Relaxed structures from a DFT study of Gd on Al's site in AlSb (F-43m)

They can include metastable forms and reference structures, such as a clean host or a free molecule. Learned potentials proposed many of the starting structures, and made any amorphous part.

A periodic cell (Al26GdSb27), relaxed in r2SCAN+rVV10 with forces of up to 0.27 eV/Å left:
54
Lattice="9.2372 0 -9.2372 0 9.2372 -9.2372 9.2372 9.2372 0" pbc="T T T"
Al 12.154 12.15 -18.45
Al 15.303 15.319 -18.279
Sb 10.435 10.473 -17.276
Sb 13.716 13.727 -16.932
Sb 16.855 16.854 -16.69
Al 12.14 9.295 -15.571
Al 9.263 12.153 -15.556
Al 15.382 12.323 -15.392
Al 12.312 15.385 -15.398
Al 9.275 6.123 -15.292
Al 6.133 9.278 -15.291
Sb 13.723 10.784 -13.989
Sb 10.779 13.729 -13.992
Sb 13.857 16.912 -13.851
Sb 10.814 7.734 -13.825
Sb 7.725 10.824 -13.806
Sb 16.921 13.845 -13.841
Al 15.321 9.452 -12.39
Al 9.434 15.324 -12.405
Al 9.282 3.165 -12.324
Al 6.176 6.166 -12.297
Al 12.381 6.219 -12.273
Al 9.251 9.248 -12.292
Al 3.181 9.28 -12.339
Al 12.319 12.322 -12.33
Al 6.21 12.401 -12.266
Sb 7.712 7.708 -10.762
Sb 10.797 10.798 -10.757
Sb 16.886 10.989 -10.822
Sb 13.868 13.845 -10.791
Sb 11.017 16.86 -10.849
Sb 10.826 4.668 -10.75
Sb 13.949 7.766 -10.714
Sb 4.669 10.825 -10.749
Sb 7.766 13.963 -10.707
Al 6.146 3.167 -9.19
Al 3.182 6.125 -9.197
Al 9.256 6.18 -9.219
Al 6.183 9.25 -9.223
Al 12.35 9.292 -9.187
Al 9.288 12.345 -9.188
Sb 4.651 7.736 -7.659
Sb 10.795 7.729 -7.68
Sb 7.718 10.801 -7.677
Sb 10.818 13.892 -7.655
Sb 7.725 4.669 -7.648
Sb 13.894 10.821 -7.65
Al 3.12 3.119 -6.115
Al 6.202 6.221 -6.092
Al 9.287 9.292 -6.125
Sb 4.66 4.671 -4.578
Sb 10.823 10.82 -4.579
Sb 7.761 7.768 -4.523
Gd 8.198 8.157 -1.033

A periodic cell (Al26GdSb27, charge +2), relaxed in r2SCAN+rVV10:
54
Lattice="9.2372 0 -9.2372 0 9.2372 -9.2372 9.2372 9.2372 0" pbc="T T T"
Sb 10.612 10.458 -17.102
Sb 13.741 13.709 -16.944
Sb 16.356 16.827 -16.379
Al 9.238 12.151 -15.523
Al 12.293 9.248 -15.421
Al 15.368 12.303 -15.377
Al 9.131 6.206 -15.198
Sb 10.765 13.711 -13.97
Sb 13.847 10.741 -13.863
Sb 13.845 16.791 -13.872
Sb 10.763 7.753 -13.8
Sb 16.93 13.718 -13.754
Sb 7.706 10.907 -13.72
Al 6.224 6.105 -12.251
Al 12.264 6.161 -12.282
Al 15.4 9.246 -12.308
Al 9.222 9.267 -12.257
Al 12.333 12.305 -12.343
Sb 11.328 16.833 -11.35
Sb 10.762 4.548 -10.776
Sb 13.783 7.748 -10.778
Sb 4.758 10.909 -10.763
Sb 10.747 10.865 -10.763
Sb 13.954 13.723 -10.781
Sb 7.724 7.686 -10.749
Sb 7.781 14.157 -10.693
Sb 17.072 10.472 -10.632
Al 3.273 6.209 -9.337
Al 15.503 12.165 -9.252
Gd 9.217 17.266 -9.253
Al 9.231 6.083 -9.243
Al 15.18 6.192 -9.154
Al 6.22 9.268 -9.248
Al 12.242 9.265 -9.239
Al 2.951 12.151 -9.237
Al 9.229 12.43 -9.245
Sb 10.667 14.172 -7.804
Sb 7.699 4.55 -7.709
Sb 10.739 7.683 -7.737
Sb 4.679 7.753 -7.708
Sb 7.716 10.864 -7.722
Sb 13.697 10.916 -7.73
Al 2.998 3.347 -6.236
Al 12.233 6.092 -6.241
Al 6.195 6.163 -6.205
Al 9.24 9.263 -6.229
Al 5.924 0.397 -5.95
Sb 10.749 10.911 -4.771
Sb 7.699 7.75 -4.685
Sb 4.606 4.731 -4.63
Al 3.296 0.393 -3.31
Al 9.325 6.193 -3.291
Al 6.21 3.342 -3.026
Al 9.22 12.158 -2.968

A periodic cell (Al26GdSb27, charge -2), relaxed in r2SCAN+rVV10 with forces of up to 0.24 eV/Å left:
54
Lattice="9.2372 0 -9.2372 0 9.2372 -9.2372 9.2372 9.2372 0" pbc="T T T"
Al 12.185 12.175 -18.444
Al 15.218 15.406 -18.267
Sb 10.487 10.53 -17.229
Sb 13.776 13.707 -16.925
Sb 16.947 16.954 -16.851
Al 12.195 9.346 -15.521
Al 9.263 12.172 -15.537
Al 12.339 15.343 -15.397
Al 15.375 18.462 -15.369
Al 9.233 6.186 -15.347
Sb 10.819 13.687 -13.968
Sb 13.827 10.751 -13.897
Sb 13.846 16.922 -13.862
Sb 10.806 7.743 -13.843
Sb 7.694 10.805 -13.837
Sb 16.945 13.867 -13.838
Al 9.486 15.34 -12.474
Al 9.248 3.124 -12.289
Al 6.168 6.173 -12.305
Al 12.349 6.241 -12.262
Al 3.107 9.221 -12.318
Al 9.249 9.263 -12.303
Al 12.36 12.288 -12.298
Al 6.212 12.396 -12.265
Al 15.423 9.471 -12.243
Sb 10.822 4.655 -10.766
Sb 7.718 7.71 -10.757
Sb 4.645 10.809 -10.777
Sb 13.869 13.868 -10.77
Sb 10.841 16.94 -10.766
Sb 13.805 7.807 -10.676
Sb 10.795 10.789 -10.733
Sb 7.776 13.959 -10.725
Sb 17.147 10.919 -10.573
Al 6.173 3.115 -9.236
Al 3.121 6.182 -9.242
Al 9.256 6.153 -9.213
Al 6.175 9.263 -9.223
Al 9.286 12.358 -9.2
Al 12.324 9.285 -9.132
Sb 7.698 4.651 -7.655
Sb 4.634 7.742 -7.667
Sb 10.805 7.693 -7.661
Sb 7.749 10.789 -7.678
Sb 10.812 13.911 -7.657
Sb 13.874 10.852 -7.641
Al 3.125 3.155 -6.097
Al 6.211 6.242 -6.111
Al 9.329 9.267 -6.132
Al 6.185 12.298 -6.125
Sb 4.667 4.717 -4.559
Sb 7.819 7.765 -4.615
Sb 10.822 10.839 -4.584
Gd 7.851 7.895 -1.372

A periodic cell (Al26GdSb27, charge -2, atomic moments summing to 0.9 μB), relaxed in r2SCAN+rVV10:
54
Lattice="9.2372 0 -9.2372 0 9.2372 -9.2372 9.2372 9.2372 0" pbc="T T T"
Al 12.181 12.18 -18.415
Al 15.332 15.348 -18.285
Sb 10.483 10.516 -17.231
Sb 13.763 13.753 -16.93
Sb 16.954 16.976 -16.839
Al 12.178 9.343 -15.536
Al 9.297 12.18 -15.533
Al 9.218 6.176 -15.362
Al 6.165 9.227 -15.352
Al 15.399 12.319 -15.377
Al 12.322 15.379 -15.384
Sb 10.803 7.732 -13.857
Sb 13.788 10.767 -13.924
Sb 10.774 13.755 -13.944
Sb 7.709 10.819 -13.843
Sb 16.95 13.854 -13.836
Sb 13.858 16.928 -13.848
Al 9.434 15.359 -12.369
Al 9.243 3.115 -12.277
Al 6.173 6.162 -12.301
Al 12.359 6.239 -12.265
Al 3.125 9.231 -12.3
Al 9.253 9.261 -12.311
Al 15.407 9.479 -12.306
Al 12.333 12.319 -12.315
Al 6.205 12.373 -12.27
Sb 10.825 4.652 -10.759
Sb 7.715 7.714 -10.759
Sb 4.639 10.821 -10.761
Sb 13.873 13.854 -10.763
Sb 13.874 7.792 -10.704
Sb 10.799 10.794 -10.744
Sb 7.761 13.864 -10.708
Sb 10.873 16.99 -10.743
Sb 17.067 10.875 -10.644
Al 3.114 6.178 -9.254
Al 6.193 3.113 -9.233
Al 9.258 6.164 -9.214
Al 6.169 9.262 -9.218
Al 12.344 9.279 -9.177
Al 9.291 12.341 -9.185
Sb 4.622 7.732 -7.67
Sb 10.801 7.72 -7.671
Sb 7.736 10.794 -7.671
Sb 13.895 10.826 -7.651
Sb 10.818 13.904 -7.657
Sb 7.712 4.649 -7.65
Al 3.126 3.134 -6.111
Al 6.209 6.237 -6.114
Al 9.303 9.279 -6.123
Sb 4.668 4.693 -4.568
Sb 7.768 7.794 -4.6
Sb 10.827 10.828 -4.573
Gd 7.901 7.893 -1.334

A periodic cell (Al26GdSb27, charge -4), relaxed in r2SCAN+rVV10:
54
Lattice="9.2372 0 -9.2372 0 9.2372 -9.2372 9.2372 9.2372 0" pbc="T T T"
Al 12.195 12.189 -18.416
Al 15.337 15.369 -18.32
Sb 10.49 10.529 -17.229
Sb 13.782 13.776 -16.941
Sb 16.991 17.004 -16.891
Al 12.183 9.347 -15.529
Al 9.296 12.187 -15.523
Al 6.179 9.2 -15.375
Al 12.325 15.377 -15.375
Al 18.435 15.411 -15.389
Sb 10.8 7.716 -13.867
Sb 13.797 10.774 -13.916
Sb 10.758 13.779 -13.924
Sb 7.701 10.818 -13.845
Sb 16.947 13.859 -13.841
Sb 13.861 16.931 -13.845
Al 9.401 15.384 -12.363
Al 9.224 3.09 -12.283
Al 6.171 6.162 -12.296
Al 12.368 6.244 -12.252
Al 3.109 9.213 -12.287
Al 9.262 9.262 -12.313
Al 15.404 9.471 -12.303
Al 12.317 12.312 -12.312
Al 6.237 12.385 -12.239
Sb 10.818 4.64 -10.774
Sb 7.724 7.709 -10.75
Sb 4.643 10.822 -10.768
Sb 13.855 13.861 -10.759
Sb 13.84 7.845 -10.705
Sb 10.802 10.789 -10.723
Sb 7.784 13.84 -10.661
Sb 10.82 17.034 -10.713
Sb 17.088 10.846 -10.628
Al 6.186 3.087 -9.262
Al 12.314 15.424 -9.275
Al 9.266 6.148 -9.207
Al 6.17 9.262 -9.207
Al 12.345 9.263 -9.164
Al 9.303 12.338 -9.177
Sb 7.695 4.634 -7.659
Sb 4.609 7.718 -7.672
Sb 10.81 7.709 -7.665
Sb 7.764 10.785 -7.667
Sb 13.895 10.827 -7.644
Sb 10.835 13.888 -7.641
Al 6.169 12.31 -6.155
Al 3.155 3.138 -6.089
Al 6.221 6.24 -6.107
Al 9.323 9.26 -6.119
Sb 7.761 7.851 -4.638
Sb 10.84 10.835 -4.578
Sb 4.693 4.696 -4.545
Gd 7.828 7.851 -1.41

A periodic cell (Al26GdSb27, charge -4, atomic moments summing to 0.7 μB), relaxed in r2SCAN+rVV10 with forces of up to 0.15 eV/Å left:
54
Lattice="9.2372 0 -9.2372 0 9.2372 -9.2372 9.2372 9.2372 0" pbc="T T T"
Al 15.432 15.446 -18.357
Gd 10.049 9.683 -17.918
Sb 13.771 13.801 -17.085
Sb 17.009 17.042 -16.961
Sb 11.298 11.632 -16.142
Al 15.268 12.29 -15.443
Al 12.201 15.215 -15.395
Al 18.412 15.424 -15.416
Al 15.413 18.411 -15.36
Sb 10.474 13.767 -13.962
Sb 13.793 16.829 -13.963
Sb 10.762 7.697 -13.851
Sb 13.798 10.69 -13.868
Sb 16.881 13.823 -13.927
Sb 7.639 10.749 -13.765
Al 12.204 12.366 -12.465
Al 18.444 12.345 -12.35
Al 15.355 15.363 -12.371
Al 12.356 18.403 -12.386
Al 12.339 6.242 -12.283
Al 9.242 9.219 -12.294
Al 6.178 12.355 -12.279
Al 9.275 15.423 -12.308
Al 15.481 9.415 -12.23
Sb 4.676 10.72 -10.851
Sb 13.818 13.802 -10.862
Sb 10.807 4.639 -10.827
Sb 7.708 7.629 -10.805
Sb 13.938 7.761 -10.751
Sb 10.788 10.8 -10.774
Sb 10.8 16.955 -10.841
Sb 17.115 10.828 -10.663
Sb 7.696 13.936 -10.736
Al 6.214 3.147 -9.305
Al 6.213 9.208 -9.275
Al 12.344 15.418 -9.341
Al 9.262 6.125 -9.239
Al 12.361 9.276 -9.217
Al 9.246 12.351 -9.236
Sb 7.697 4.662 -7.658
Sb 4.661 7.688 -7.75
Sb 10.798 7.7 -7.705
Sb 7.695 10.792 -7.705
Sb 13.933 10.822 -7.684
Sb 10.803 13.92 -7.712
Al 8.503 2.179 -6.962
Al 2.953 9.173 -6.324
Al 3.115 3.126 -6.175
Al 9.251 9.246 -6.157
Al 6.19 6.218 -6.146
Sb 4.638 4.678 -4.594
Sb 7.693 7.775 -4.561
Sb 10.815 10.808 -4.635
Al 2.945 2.856 -0.134

A periodic cell (Al26GdSb27, charge -3, atomic moments summing to 0.4 μB), relaxed in r2SCAN+rVV10 with forces of up to 0.19 eV/Å left:
54
Lattice="9.2372 0 -9.2372 0 9.2372 -9.2372 9.2372 9.2372 0" pbc="T T T"
Al 12.193 12.185 -18.438
Al 15.278 15.392 -18.302
Sb 10.488 10.537 -17.23
Sb 13.784 13.74 -16.939
Sb 16.96 16.976 -16.86
Al 12.195 9.344 -15.522
Al 9.274 12.181 -15.525
Al 9.219 6.181 -15.363
Al 12.331 15.348 -15.39
Al 15.387 18.453 -15.368
Sb 13.818 10.766 -13.902
Sb 10.785 13.732 -13.94
Sb 13.846 16.922 -13.858
Sb 10.805 7.731 -13.848
Sb 7.691 10.81 -13.838
Sb 16.946 13.864 -13.84
Al 9.432 15.361 -12.413
Al 9.235 3.108 -12.286
Al 6.168 6.17 -12.305
Al 12.363 6.247 -12.253
Al 3.106 9.217 -12.308
Al 9.252 9.265 -12.308
Al 15.423 9.469 -12.269
Al 12.341 12.302 -12.304
Al 6.219 12.392 -12.257
Sb 10.821 4.651 -10.773
Sb 7.719 7.71 -10.756
Sb 4.644 10.814 -10.779
Sb 13.867 13.866 -10.768
Sb 13.817 7.829 -10.681
Sb 10.797 10.79 -10.73
Sb 7.786 13.888 -10.707
Sb 10.84 16.973 -10.744
Sb 17.13 10.886 -10.583
Al 3.11 6.182 -9.252
Al 6.179 3.103 -9.245
Al 9.26 6.149 -9.212
Al 6.172 9.265 -9.219
Al 9.292 12.349 -9.191
Al 12.326 9.278 -9.144
Sb 7.696 4.646 -7.657
Sb 4.632 7.73 -7.667
Sb 10.806 7.697 -7.66
Sb 7.752 10.79 -7.675
Sb 10.822 13.901 -7.65
Sb 13.879 10.842 -7.643
Al 3.137 3.148 -6.093
Al 6.22 6.24 -6.105
Al 9.324 9.267 -6.132
Al 6.177 12.307 -6.14
Sb 4.675 4.711 -4.553
Sb 7.806 7.797 -4.631
Sb 10.827 10.838 -4.585
Gd 7.832 7.866 -1.393

A periodic cell (Al26GdSb27, charge -1, atomic moments summing to 0.4 μB), relaxed in r2SCAN+rVV10:
54
Lattice="9.2372 0 -9.2372 0 9.2372 -9.2372 9.2372 9.2372 0" pbc="T T T"
Al 12.163 12.155 -18.43
Al 15.268 15.345 -18.255
Sb 10.469 10.492 -17.244
Sb 13.745 13.703 -16.919
Sb 16.921 16.934 -16.818
Al 9.28 12.156 -15.551
Al 12.17 9.341 -15.542
Al 15.406 12.301 -15.367
Al 12.323 15.359 -15.394
Al 9.237 6.172 -15.342
Al 6.142 9.235 -15.347
Sb 10.798 13.702 -13.974
Sb 13.79 10.748 -13.926
Sb 13.851 16.918 -13.857
Sb 10.807 7.741 -13.849
Sb 7.709 10.808 -13.838
Sb 16.941 13.857 -13.841
Al 9.465 15.335 -12.438
Al 9.257 3.139 -12.295
Al 6.171 6.165 -12.303
Al 12.352 6.228 -12.275
Al 3.125 9.234 -12.324
Al 9.248 9.253 -12.305
Al 15.401 9.458 -12.3
Al 12.348 12.3 -12.312
Al 6.195 12.373 -12.279
Sb 10.827 4.651 -10.755
Sb 7.713 7.708 -10.76
Sb 4.639 10.808 -10.763
Sb 13.869 13.857 -10.771
Sb 10.887 16.933 -10.784
Sb 13.877 7.766 -10.7
Sb 10.793 10.791 -10.748
Sb 17.031 10.935 -10.68
Sb 7.746 13.944 -10.732
Al 6.173 3.136 -9.217
Al 3.131 6.17 -9.234
Al 9.253 6.16 -9.218
Al 6.172 9.254 -9.223
Al 12.338 9.277 -9.166
Al 9.28 12.354 -9.197
Sb 4.626 7.741 -7.666
Sb 10.8 7.705 -7.674
Sb 7.733 10.789 -7.679
Sb 13.886 10.83 -7.652
Sb 10.809 13.909 -7.663
Sb 7.714 4.65 -7.646
Al 3.114 3.134 -6.117
Al 6.199 6.23 -6.117
Al 9.309 9.273 -6.13
Sb 4.658 4.69 -4.576
Sb 7.78 7.761 -4.584
Sb 10.819 10.828 -4.58
Gd 7.957 7.98 -1.273

A periodic cell (Al26GdSb27, charge +1, atomic moments summing to 0.6 μB), relaxed in r2SCAN+rVV10 with forces of up to 0.11 eV/Å left:
54
Lattice="9.2372 0 -9.2372 0 9.2372 -9.2372 9.2372 9.2372 0" pbc="T T T"
Al 12.207 12.211 -18.459
Sb 10.614 10.544 -17.1
Sb 13.749 13.761 -16.929
Sb 16.53 16.724 -16.472
Al 9.255 12.211 -15.505
Al 12.274 9.264 -15.438
Al 15.381 12.328 -15.382
Al 9.233 6.143 -15.244
Sb 10.784 13.762 -13.963
Sb 13.827 10.773 -13.884
Sb 13.852 16.943 -13.86
Sb 10.787 7.741 -13.81
Sb 7.724 10.872 -13.78
Sb 16.919 13.795 -13.777
Al 9.238 3.054 -12.256
Al 6.179 6.182 -12.293
Al 12.315 6.186 -12.278
Al 9.239 9.27 -12.281
Al 15.387 9.291 -12.322
Al 12.328 12.328 -12.332
Sb 11.242 16.72 -11.181
Sb 10.781 4.62 -10.758
Sb 7.712 7.718 -10.762
Sb 13.853 7.748 -10.754
Sb 10.777 10.834 -10.763
Sb 13.931 13.795 -10.79
Sb 16.975 10.726 -10.732
Sb 4.697 10.873 -10.749
Sb 7.765 14.019 -10.709
Gd 9.053 17.611 -9.423
Al 6.215 3.055 -9.232
Al 3.23 6.143 -9.236
Al 15.261 6.138 -9.174
Al 9.241 6.159 -9.233
Al 6.194 9.27 -9.234
Al 12.299 9.276 -9.223
Al 9.254 12.371 -9.219
Sb 7.716 4.62 -7.691
Sb 4.666 7.741 -7.684
Sb 10.768 7.722 -7.707
Sb 7.712 10.832 -7.694
Sb 13.8 10.873 -7.708
Sb 10.748 13.997 -7.724
Al 3.063 3.214 -6.171
Al 6.198 6.185 -6.156
Al 12.294 6.169 -6.182
Al 9.253 9.275 -6.173
Al 6.048 0.23 -6.033
Sb 10.766 10.871 -4.669
Sb 4.629 4.698 -4.608
Sb 7.721 7.748 -4.618
Al 3.206 0.229 -3.186
Al 9.303 6.136 -3.214
Al 6.2 3.233 -3.038

A periodic cell (Al26GdSb27, charge +1, atomic moments summing to 0.6 μB), relaxed in r2SCAN+rVV10 with forces of up to 0.26 eV/Å left:
54
Lattice="9.2372 0 -9.2372 0 9.2372 -9.2372 9.2372 9.2372 0" pbc="T T T"
Al 15.284 15.397 -18.334
Sb 10.51 10.426 -17.266
Sb 13.731 13.754 -16.941
Sb 16.67 16.828 -16.532
Al 15.381 12.337 -15.403
Al 9.264 6.174 -15.262
Sb 13.786 10.77 -13.96
Sb 10.778 13.717 -14.025
Sb 13.836 16.932 -13.875
Sb 10.818 7.76 -13.812
Sb 7.715 10.883 -13.795
Sb 16.904 13.853 -13.837
Al 9.386 15.345 -12.453
Al 15.376 9.366 -12.368
Al 12.335 12.33 -12.361
Al 9.263 3.162 -12.327
Al 6.173 6.204 -12.305
Al 12.376 6.237 -12.275
Al 9.247 9.29 -12.306
Sb 11.226 16.741 -11.076
Sb 10.817 4.665 -10.777
Sb 7.718 7.738 -10.785
Sb 10.785 10.845 -10.776
Sb 4.704 10.876 -10.757
Sb 16.918 10.91 -10.834
Sb 13.918 13.811 -10.811
Sb 13.923 7.789 -10.731
Sb 7.787 14.047 -10.691
Al 9.251 6.188 -9.257
Al 12.168 2.949 -9.239
Al 6.187 3.12 -9.216
Al 3.25 6.132 -9.199
Al 6.209 9.282 -9.242
Al 12.321 9.311 -9.225
Al 9.286 12.392 -9.212
Sb 7.74 4.651 -7.694
Sb 4.705 7.742 -7.678
Sb 10.775 7.747 -7.722
Sb 7.731 10.843 -7.701
Sb 13.831 10.874 -7.69
Sb 10.787 13.976 -7.686
Al 9.253 2.908 -6.354
Al 2.981 9.268 -6.297
Al 12.282 6.17 -6.199
Al 9.279 9.303 -6.167
Al 3.097 3.203 -6.148
Al 6.242 6.209 -6.121
Al 6.053 0.192 -6.025
Sb 4.658 4.714 -4.599
Sb 7.781 7.771 -4.567
Sb 10.793 10.876 -4.644
Al 3.202 0.196 -3.162
Al 6.221 3.259 -3.025
Gd 8.702 8.316 -0.606

A periodic cell (Al26GdSb27, charge +1, atomic moments summing to 0.6 μB), relaxed in r2SCAN+rVV10 with forces of up to 0.13 eV/Å left:
54
Lattice="9.2372 0 -9.2372 0 9.2372 -9.2372 9.2372 9.2372 0" pbc="T T T"
Sb 10.671 10.626 -17.021
Sb 13.757 13.775 -16.916
Sb 16.474 16.706 -16.476
Al 9.244 12.25 -15.464
Al 12.297 9.27 -15.398
Al 15.374 12.327 -15.368
Al 9.193 6.14 -15.234
Sb 10.782 13.783 -13.936
Sb 10.762 7.744 -13.818
Sb 13.847 10.771 -13.844
Sb 7.713 10.874 -13.775
Sb 13.851 16.947 -13.844
Sb 16.92 13.771 -13.744
Al 6.175 6.174 -12.282
Al 12.281 6.178 -12.285
Al 9.226 9.273 -12.274
Al 15.398 9.264 -12.295
Al 12.323 12.329 -12.32
Al 9.218 2.996 -12.214
Sb 11.207 16.726 -11.201
Sb 10.759 4.608 -10.759
Sb 7.705 7.717 -10.752
Sb 13.815 7.738 -10.764
Sb 10.765 10.836 -10.758
Sb 13.943 13.776 -10.776
Sb 17.023 10.61 -10.66
Sb 4.684 10.875 -10.744
Sb 7.742 14.014 -10.716
Al 3.218 6.143 -9.261
Al 6.236 3.004 -9.238
Al 12.226 3.008 -9.216
Al 15.242 6.139 -9.201
Al 9.23 6.152 -9.225
Al 6.184 9.272 -9.23
Al 12.283 9.271 -9.22
Al 9.232 12.374 -9.223
Gd 9.226 17.603 -9.207
Sb 7.698 4.608 -7.695
Sb 4.641 7.743 -7.692
Sb 10.759 7.716 -7.7
Sb 7.7 10.835 -7.689
Sb 13.779 10.874 -7.705
Sb 10.72 14.02 -7.735
Al 3.042 3.229 -6.176
Al 6.173 6.179 -6.172
Al 12.292 6.175 -6.17
Al 9.239 9.269 -6.173
Al 6.037 0.239 -6.03
Sb 10.754 10.871 -4.673
Sb 4.611 4.7 -4.608
Sb 7.696 7.738 -4.636
Al 3.195 0.235 -3.183
Al 9.265 6.145 -3.209
Al 6.182 3.229 -3.039

A periodic cell (Al26GdSb27), relaxed in r2SCAN+rVV10 with forces of up to 0.20 eV/Å left:
54
Lattice="9.2372 0 -9.2372 0 9.2372 -9.2372 9.2372 9.2372 0" pbc="T T T"
Al 12.152 12.145 -18.462
Al 15.321 15.329 -18.276
Sb 10.426 10.464 -17.284
Sb 13.72 13.724 -16.942
Sb 16.843 16.844 -16.655
Al 12.141 9.29 -15.571
Al 9.252 12.15 -15.558
Al 15.383 12.322 -15.395
Al 12.313 15.374 -15.4
Al 9.287 6.128 -15.276
Al 6.131 9.288 -15.275
Sb 13.725 10.784 -13.987
Sb 10.771 13.728 -13.989
Sb 13.853 16.912 -13.853
Sb 10.822 7.74 -13.81
Sb 7.728 10.831 -13.793
Sb 16.922 13.846 -13.842
Al 15.332 9.452 -12.381
Al 9.437 15.333 -12.388
Al 9.291 3.182 -12.325
Al 6.177 6.169 -12.297
Al 12.4 6.24 -12.254
Al 3.197 9.29 -12.337
Al 9.256 9.256 -12.28
Al 12.317 12.323 -12.33
Al 6.23 12.42 -12.246
Sb 11.05 16.849 -10.862
Sb 7.714 7.709 -10.76
Sb 16.871 11.023 -10.837
Sb 13.865 13.849 -10.79
Sb 10.833 4.681 -10.747
Sb 13.972 7.783 -10.694
Sb 4.686 10.832 -10.746
Sb 10.804 10.804 -10.744
Sb 7.789 13.979 -10.685
Al 6.145 3.185 -9.182
Al 3.197 6.131 -9.186
Al 9.26 6.188 -9.214
Al 6.196 9.256 -9.216
Al 12.361 9.301 -9.173
Al 9.303 12.354 -9.172
Sb 4.665 7.74 -7.651
Sb 10.802 7.734 -7.674
Sb 7.733 10.804 -7.67
Sb 7.726 4.68 -7.64
Sb 13.902 10.835 -7.636
Sb 10.834 13.904 -7.642
Al 3.139 3.14 -6.095
Al 6.223 6.242 -6.072
Al 9.303 9.3 -6.114
Sb 4.681 4.692 -4.558
Sb 10.836 10.833 -4.57
Sb 7.782 7.785 -4.501
Gd 8.289 8.246 -0.946

A periodic cell (Al63GdSb64), relaxed in r2SCAN+rVV10:
128
Lattice="-12.3163 0 12.3163 0 12.3163 12.3163 -12.3163 12.3163 0" pbc="T T T"
Al -3.134 3.153 0.021
Al -6.152 6.152 0.002
Al -9.154 9.171 0.017
Al -6.152 3.09 3.095
Al -9.223 6.163 3.094
Al -12.3 9.171 3.164
Al -15.457 12.333 3.165
Sb -4.608 4.631 4.632
Sb -7.687 7.709 4.631
Sb -10.763 10.789 4.613
Sb -13.85 13.876 4.622
Al -0.02 6.066 6.07
Al -12.333 12.301 6.146
Al -6.249 12.3 6.072
Al -9.268 15.367 6.11
Al -9.222 3.09 6.166
Al -12.317 6.152 6.166
Al -6.149 6.168 6.167
Al -9.241 9.242 6.167
Al -18.471 12.311 6.163
Al -15.393 15.398 6.173
Sb -7.684 4.632 7.708
Sb -10.785 7.7 7.705
Sb -4.605 7.714 7.711
Sb -13.864 10.767 7.697
Sb -7.692 10.777 7.716
Sb -16.931 13.847 7.705
Sb -10.791 13.845 7.69
Sb -13.858 16.945 7.72
Al -12.296 3.153 9.184
Al -9.233 6.169 9.243
Al -12.325 9.236 9.243
Al -21.469 12.332 9.177
Al -15.394 12.305 9.242
Al -9.248 12.319 9.24
Al -18.461 15.399 9.241
Al -12.314 15.387 9.242
Al -6.193 15.398 9.226
Al -9.231 18.438 9.229
Al -3.055 6.207 9.261
Al -6.115 9.264 9.26
Sb -10.754 4.616 10.786
Sb -13.864 7.689 10.772
Sb -7.686 7.719 10.777
Sb -16.937 10.764 10.772
Sb -10.783 10.778 10.784
Sb -4.533 10.813 10.814
Sb -13.855 13.849 10.784
Sb -7.7 13.848 10.787
Sb -20.011 13.876 10.784
Sb -16.914 16.947 10.776
Sb -10.781 16.931 10.788
Sb -13.817 20.102 10.818
Gd -0.981 11.308 11.338
Al -12.329 6.139 12.305
Al -6.248 6.066 12.296
Al -15.392 9.234 12.313
Al -9.241 9.238 12.324
Al -18.487 12.3 12.301
Al -12.315 12.316 12.327
Al -6.143 12.331 12.336
Al -15.394 15.389 12.323
Al -9.229 15.399 12.331
Al -12.299 18.486 12.335
Al -21.715 15.228 12.362
Al -15.487 21.468 12.49
Sb -23.417 13.542 13.532
Sb -10.788 7.689 13.844
Sb -16.945 13.846 13.844
Sb -20.117 16.834 13.813
Sb -13.848 4.616 13.879
Sb -16.932 7.702 13.854
Sb -20.021 10.789 13.871
Sb -13.857 10.776 13.862
Sb -7.696 10.784 13.857
Sb -10.771 13.859 13.864
Sb -4.615 13.868 13.873
Sb -13.845 16.931 13.855
Sb -7.689 16.941 13.869
Sb -17.052 19.893 13.886
Sb -10.763 20.016 13.87
Sb -13.967 22.981 14.099
Al -21.72 12.373 15.23
Al -24.587 15.228 15.234
Al -9.268 6.107 15.366
Al -15.39 6.169 15.4
Al -18.468 9.245 15.395
Al -12.309 9.236 15.393
Al -6.192 9.218 15.402
Al -15.398 12.323 15.392
Al -9.229 12.325 15.407
Al -18.524 15.367 15.367
Al -12.303 15.4 15.408
Al -15.405 18.439 15.403
Sb -20.113 13.818 16.837
Sb -23.137 16.834 16.833
Sb -13.855 7.717 16.948
Sb -16.92 10.778 16.946
Sb -10.779 10.783 16.939
Sb -13.848 13.85 16.939
Sb -7.687 13.863 16.946
Sb -16.974 16.907 16.907
Sb -10.765 16.942 16.946
Sb -20.042 19.97 16.907
Sb -13.876 19.968 16.962
Sb -16.975 23.065 16.957
Al -9.231 9.218 18.441
Al -15.409 15.399 18.443
Al -15.372 9.263 18.518
Al -12.299 12.331 18.493
Al -18.489 18.457 18.461
Al -15.403 21.539 18.479
Sb -17.05 13.884 19.901
Sb -23.064 19.894 19.899
Sb -10.76 13.868 20.02
Sb -20.042 16.906 19.975
Sb -13.878 16.947 19.98
Sb -16.948 19.995 20.002
Sb -19.993 23.065 19.974
Sb -13.821 10.813 20.102
Al -15.475 12.498 21.476
Al -15.404 18.47 21.547
Al -24.46 21.469 21.465
Al -18.471 21.539 21.547
Sb -13.944 14.079 23.006
Sb -22.853 22.983 22.985
Sb -16.972 16.947 23.072
Sb -19.989 19.966 23.073
